Calculations on Sn replacing Ga (next to 1 As and 3 P) in trigonal Ga<sub>3</sub>PAsSb (No. 156) (substituted fraction x = 1/12) with DFT-LDA (remark: doubtful: it includes the strain energy of another functional's geometry) yield a substitution energy E<sub>sub</sub> of 1.1 eV. With LAK, we obtain for cubic ordered AlSb<sub>0.75</sub>As<sub>0.25</sub> (No. 215) a formation enthalpy of -0.3 eV per atom. With WC, we obtain for rhombohedral AlGaO<sub>3</sub> (No. 148) (remark: doubtful: it includes the strain energy of another functional's geometry) a formation enthalpy of -2.5 eV per atom. Calculations on neutral antisite Cd on the Te sublattice in monoclinic Cd<sub>4</sub>S<sub>2</sub>SeTe (No. 6) (32-atom cell, μ<sub>i</sub> = μ<sub>i</sub>(pure element)) with GGA-PBEsol yield a ΔE<sub>f</sub> of 2.4 eV. Calculations on the (001) surface of CoSbS (Pbca) (17.3 Å film) with GGA-PBEsol yield a work function φ of 4.6 eV. With GGA-PBEsol, we obtain for orthorhombic LaAsTe (No. 62) a formation enthalpy of -1.3 eV per atom. Calculations on a sheet of ZrSnSe2S2 with DFT-LDA yield a mean NN distance of 2.591 Å, a thickness t measured between outermost atomic centres of 3.282 Å, a length of lattice vector a of 3.608 Å, a lattice parameter b of 6.496 Å, an average nearest-neighbor distance around Se (CN = 3) of 2.684 Å and an average nearest-neighbor distance around S (CN = 3) of 2.559 Å. Calculations on Fe replacing Pt in L10 PtPd (biaxial ε<sub>∥</sub> = -0.75% on (001), 12.5% Fe) with GGA-PBE (remark: doubtful) yield a N(E) within ~0.4 eV of E<sub>F</sub> of 1.361 states/eV per atom and a spin polarization near the Fermi level of -8.25 %. With r²SCAN, we obtain for orthorhombic W<sub>2</sub>C a N(E) within ~0.4 eV of E<sub>F</sub> of 0.455 states/eV per atom. With PET-OMat-S (machine-learned potential), we obtain for Se replacing As (site 2 of 3) in monoclinic ordered GaP<sub>0.4</sub>As<sub>0.6</sub> (No. 8) (substituted fraction x = 1/9) a substitution energy E<sub>sub</sub> of -0.1 eV. With r²SCAN, we obtain for the (110) face of tetragonal SrSi<sub>2</sub> (7.8 Å slab) a N(E) within ~0.2 eV of E<sub>F</sub> of 0.463 states/eV per atom. Calculations on an atomically thin sheet of TaS<sub>2</sub> with revPBE (remark: doubtful) yield a N(E) within ~0.4 eV of E<sub>F</sub> of 0.611 states/eV per atom. With GGA-PBEsol, we obtain for the (010) face of orthorhombic LiNb<sub>2</sub>O<sub>5</sub> (No. 59) (6.1 Å slab) a mean NN distance of 1.897 Å, a height difference between the highest and lowest nuclei in the film of 4.634 Å and a closest atom–atom distance of 1.854 Å. Calculations on a sheet of PbBr2 (P63mc) (2 layers) with rVV10 yield a conduction-band effective mass of 0.31 m_e. With GGA-PBEsol, we obtain for the (10-10) face of hexagonal ordered Hg<sub>0.5</sub>Zn<sub>0.5</sub>S (No. 186) (6.8 Å slab) a surface formation energy of 0.3 J/m^2. When Co (fcc, Fm-3m) is measured, the work function is 5 eV. With PW91, we obtain for the (111) surface of Co (Fm-3m) (12.0 Å film) a work function φ of 5.1 eV. Calculations on a neutral S-site vacancy (site 1 of 2) in rhombohedral Zn<sub>3</sub>S<sub>2</sub>Se (No. 160) (24-atom cell, μ<sub>i</sub> = μ<sub>i</sub>(pure element)) with MACE-MPA-0 (machine-learned potential) yield a ΔE<sub>f</sub> of 3.7 eV. With PBE+D3(BJ), we obtain for neutral antisite Se on the S sublattice in hexagonal MoSSe (No. 187) (24-atom cell, μ<sub>i</sub> = μ<sub>i</sub>(pure element)) a ΔE<sub>f</sub> of 0.5 eV. Calculations on a (100) slab of ordered W<sub>0.5</sub>Mo<sub>0.5</sub> (film thickness ~8 Å) with GGA-PBE yield a work function φ of 4.0 eV. With GGA-PBEsol, we obtain for tetragonal PtBi<sub>2</sub> (No. 139) a N(E) within ~0.2 eV of E<sub>F</sub> of 0.439 states/eV per atom, a ⟨v<sub>F</sub>⟩ of 7.542 10⁵ m/s, a Voigt–Reuss–Hill shear modulus of 17.45 GPa, a polycrystalline Young's modulus (Hill) of 48.03 GPa, an elastic modulus C<sub>11</sub> of 95.25 GPa and an elastic modulus C<sub>12</sub> of 71.39 GPa. With GGA-PBEsol, we obtain for a (110) film of InAs (about 11 Å thick, with Sb for the outermost As) an ionization potential (IP) of 4.5 eV. With DFT-LDA, we obtain for an atomically thin sheet of Bi<sub>2</sub>Sb<sub>4</sub>Te<sub>9</sub> an ionization potential (IP) of 5.3 eV. With PBE+D3(BJ), we obtain for a sheet of BiSbSe3 (R3m) (2 layers) (remark: doubtful) an EA of 5.0 eV. Calculations on P replacing Ge in cubic Si<sub>4</sub>Ge<sub>3</sub>C (No. 215) (substituted fraction x = 1/24) with PBE+D3(BJ) yield a N(E) within ~0.4 eV of E<sub>F</sub> of 0.092 states/eV per atom. Calculations on tetragonal AuInSn<sub>2</sub> (No. 123) with PET-OMat-S (machine-learned potential) yield a lowest optical phonon frequency at Γ (imaginary shown as negative) of 41.01 cm⁻¹. With DFT-LDA, we obtain for the (11-20) face of rhombohedral ScCdInO<sub>4</sub> (No. 160) (8.5 Å slab) an ionization potential (IP) of 5.8 eV. With GGA-PBE, we obtain for the (001) surface of MoGeSi (Cmcm) (7.0 Å film) a N(E) within ~0.2 eV of E<sub>F</sub> of 0.723 states/eV per atom. With GGA-PBE, we obtain for O replacing N in tetragonal Ga<sub>4</sub>NPAs<sub>2</sub> (No. 82) (substituted fraction x = 1/4) a calculated largest eigenvalue gap in the neighborhood of the Fermi level of 0.338 eV and a calculated occupied-unoccupied gap of 0.000 eV. Calculations on the (100) face of monoclinic CoCu<sub>4</sub> (No. 12) (7.3 Å slab) with WC (remark: doubtful: it includes the strain energy of another functional's geometry) yield a surface formation energy of 2.4 J/m^2. With DFT-LDA, we obtain for the (11-20) face of R8 Ge (No. 148) (H-passivated thin film, t = 12.5 Å) (remark: doubtful: it includes the strain energy of another functional's geometry) a surface energy referenced to the bulk and molecular H<sub>2</sub> of 0.163 J/m^2. Calculations on the (10-10) surface of Cd3SSe2 (P-3m1) (6.8 Å film) with GGA-PBEsol yield an EA of 3.9 eV. Experiment gives InTe (I4/mcm) a band gap of 0.22 eV (polycrystal, optical absorption). With HSE06+D3(BJ), we obtain for hexagonal InTe (No. 187) a calculated bandgap of 0.8 eV.